Calculated properties

* trigonal Sn2SSe2Te (space group P3m1): DFT (PBE) (remark: doubtful: it includes the strain energy of another functional's geometry) formation enthalpy -0.1 eV/atom
* orthorhombic Ir3AlPb2I2 (space group Imm2): rev-vdW-DF2 density 10.80 g/cc, mean distance to the closest neighbouring atom 2.771 angstrom, unit-cell parameter a 3.970 angstrom, cell length b 4.269 angstrom, lattice parameter c 23.07 angstrom, average Ir-site bond length (first coordination sphere) 2.788 angstrom
* rhombohedral CdHgSSe (space group R3m): DFT (PBEsol) mean atomic volume 27 Å^3/atom
* Na4MgAu (space group I422), +3% biaxial strain in the (110) plane, other dimensions held: DFT (PBEsol) density of states within about 0.2 eV of the Fermi energy 0.407 states/eV per atom, strain energy per atom 6.239 meV atom⁻¹, mean in-plane stress σ_∥ (positive = tensile) 1.333 GPa
* rhombohedral Y2ScInN4 (space group R3m), +1% biaxial strain in the (11-20) plane, other dimensions held: DFT (PBE) mean distance to the closest neighbouring atom 2.371 angstrom, distance from scandium to the closest atom in its first coordination shell 2.301 angstrom, largest Sc–ligand distance in the first coordination shell 2.393 angstrom
* HfMoS5 (space group I4mm): DFT (PBE) mean atomic volume 35 Å^3/atom
* GaAl3As4 (space group Cm): DFT (PBEsol) unit-cell parameter a 13.31 angstrom, cell length b 4.016 angstrom, lattice parameter c 6.951 angstrom, density 4.087 g/cc, mean distance to the closest neighbouring atom 2.457 angstrom, lattice angle β of the conventional cell 100.1 degrees
* MoReS4 (space group P-6m2): DFT (PBEsol) (remark: doubtful: it includes the strain energy of another functional's geometry) formation enthalpy -0.7 eV/atom
* orthorhombic CoCuGe2 (space group Pnnm), on the lattice of IrCuGe2: DFT (PBEsol) theoretical electronic band gap 0.0 eV
* MoSeTe, freestanding sheet: DFT-LDA (remark: doubtful) IP 5.8 eV
* Mg4CdO5 (space group Immm): PBE+D3 mean atomic volume 10 Å^3/atom
* Cu2WS2Se2, sheet, -0.8% biaxial strain in its plane: DFT (PBE) (remark: doubtful) IP 5.5 eV
* monoclinic ordered Ge0.5Si0.5P (space group Cm), +4.5% biaxial strain in the (010) plane: SCAN theoretical electronic band gap 0.0 eV
* trigonal CrMnPSb (space group P3m1), on the lattice of CrMnPAs: DFT (PBEsol) density of states within about 0.2 eV of the Fermi energy 0.891 states/eV per atom, ⟨v_F⟩ 2.582 10⁵ m/s, spin polarisation in the vicinity of the Fermi level -15.30 %, largest local spin magnetic moment μ_spin 1.706 μB
* Sc2IrCoO6 (space group P4mm): rev-vdW-DF2 total magnetic moment per atom 0.0 μB per atom
* Sc2Au2O3Se3 (space group C2): PET-OMAD-S+D3(BJ) (machine-learned potential) mean atomic volume 17 Å^3/atom
* As (space group Pm-3m): DFT-LDA mean atomic volume 20 Å^3/atom [measured: As (R-3m): volume = 21.30 Å³/atom (4 K, diffraction)]
* orthorhombic MnZr2MoB8 (space group Pmmm): AM05 density of states within about 0.4 eV of the Fermi energy 0.337 states/eV per atom, spin polarisation in the vicinity of the Fermi level 17.90 %, largest local spin magnetic moment μ_spin 2.586 μB
* wurtzite GaN: optB88-vdW (remark: without LO-TO splitting) highest-frequency Γ mode without LO–TO splitting 655 cm-1 [measured: highest zone-centre phonon = 692 cm⁻¹ (300 K, inelastic x-ray scattering)]
* cubic TlBi (space group Pm-3m): DFT (PBEsol) mean atomic volume 29 Å^3/atom
* hexagonal Zn2Al2O5 (space group P63/mmc), at 12 GPa: HSE06 hybrid DFT theoretical electronic band gap 4.1 eV
* post-perovskite CaIrO3, -1% biaxial strain in the (001) plane: DFT (PBE) mean atomic volume 11 Å^3/atom [measured: unstrained CaIrO3 (Cmcm): volume = 11.31 Å³/atom (293 K, diffraction)]
* monoclinic GaAlO3 (space group Cm), +0.75% biaxial strain in the (001) plane: DFT (PBEsol) electron effective mass m* 0.31 m0
* HfNiSi (space group F-43m): DFT (PBE) harmonic average of the effective mass of holes over crystal directions 0.674 m0, G_Hill 87.53 GPa, aggregate Young's modulus Y (VRH) 220.9 GPa, c11 269.2 GPa, c12 97.23 GPa